First-principles data

Calculations on IrCuAl2 (#123) with HSE06 yield a calculated VBM–CBM gap of 0.0 eV.
With HSE06, we obtain for PdAu2AgIn (P3m1) a calculated VBM–CBM gap of 0.0 eV.
With HSE06, we obtain for WRu3N4 (#25) a calculated VBM–CBM gap of 0.0 eV.
Calculations on Be2PN3 (#36) (+0.75% [001] uniaxial strain) with HSE06 yield a calculated VBM–CBM gap of 6.3 eV.
Calculations on ZrV2CN2 (Imm2) (on the lattice of ZrNb2CN2) with HSE06 yield a calculated VBM–CBM gap of 0.0 eV.
With MS-PBEl, we obtain for CaTiIr2 (P4/mmm) a calculated VBM–CBM gap of 0.0 eV.
With LDA, we obtain for Hf2Pb (I4/mmm) a calculated VBM–CBM gap of 0.0 eV.
Calculations on TaWSe2Te2 (#187) with LDA yield a calculated VBM–CBM gap of 0.0 eV.
Calculations on GeSi2 (#74) (-1% (001) biaxial strain) with HSE06 yield a calculated VBM–CBM gap of 0.9 eV.
With LDA, we obtain for Ge4Si3C (Pm) (-2.4% biaxial strain in the (100) plane) a calculated VBM–CBM gap of 0.0 eV.
Calculations on Cs2Ag2SeTe (#187) with HISS yield a calculated VBM–CBM gap of 1.2 eV.
Calculations on LaLu3Se4F4 (#44) with DD-PBE0+SOC yield a calculated VBM–CBM gap of 2.8 eV.
Calculations on InGaTeS5 (#1) with DD-RSH-CAM+SOC yield a calculated VBM–CBM gap of 2.9 eV.
Calculations on ZnAl2Se4 (I-42m) with HSE06 yield a calculated VBM–CBM gap of 3.1 eV. In the lab, ZnAl2Se4 (I-4) shows a band gap of 3.52 eV (at 13 K, by optical spectroscopy, on a single crystal).
With PBEsol+D3(BJ), we obtain for ordered Mg0.2Cd0.8O (#82) a calculated VBM–CBM gap of 0.2 eV.
Calculations on scandium niobate (#36) with DD-r2SCANH yield a calculated VBM–CBM gap of 5.3 eV. When ScNbO4 (monoclinic wolframite-type, P2/c) is measured, the band gap is 4.8 eV (powder, UV-vis diffuse reflectance).